DFT results

half-Heusler MnPtSn in F-43m / PW91 / net magnetic moment: 1.18 μB/atom; vs experiment: net moment 1.14 μB/atom
RuNi6Al in P4/mmm, uniaxial strain ∥ [110]: +0.8% / GGA-PBE / net magnetic moment: 0.46 μB/atom
In2CrFe3O9 in Ama2 / r²SCAN / net magnetic moment: 0.13 μB/atom
NbMoO5 in Amm2 / RPBE / net magnetic moment: 0.10 μB/atom